crystal, symmetry, system, experiment, functional, remark, result
trigonal cobalt nickel silicide (Co2NiSi6), P-3m1, -1% biaxial strain in the (0001) plane, -, GFN1-xTB (tight binding), -, V/N 13.8 Å³ per atom
monoclinic NbW2CN2, Cm, -0.75% biaxial strain in the (001) plane, -, PBE, -, DOS within ~0.2 eV of E_F 0.304 states/eV per atom
FeSb2S4, Pnma, -, volume = 21.65 Å³/atom (diffraction), PBEsol, doubtful, V/N 18.9 Å³ per atom
monoclinic hafnium titanium vanadium oxide (HfTiV2O8), P2, at 3 GPa, -, MACE-MPA-0 (machine-learned potential), -, V/N 12.1 Å³ per atom
tetragonal zinc monoxide, P42/mnm, at 6 GPa, "ZnO (P63mc) at ambient pressure: highest zone-centre phonon = 551.7 cm⁻¹ (single crystal, 10 K, inelastic neutron scattering)", SevenNet-l3i5 (machine-learned potential), without LO-TO splitting, maximum zone-center phonon frequency (no LO-TO splitting) 570 1/cm
orthorhombic tridymite (silicon(IV) oxide), C2221, "+2% biaxial strain in the (001) plane, other dimensions held", unstrained SiO2 (amorphous): band gap = 8.8 eV (photoconductivity threshold taken as the gap), HSE06@PBE, -, calculated energy band gap 7.34 eV
CoNiTi2O6, R3, +1.2% uniaxial strain along [0001], -, rigid-ion Morse (force field), not the ground state, strain energy per atom 1.127 meV per atom; uniaxial stress σ (positive in tension) 2.860 GPa
B32 lithium aluminide, -, +1% biaxial strain in the (111) plane, -, PBEsol, -, DOS within ~0.2 eV of E_F 0.180 states/eV per atom; ⟨v_F⟩ 5.524 10⁵ m/s; strain energy per atom 1.043 meV per atom; mean in-plane normal stress in the tension-positive convention 1.240 GPa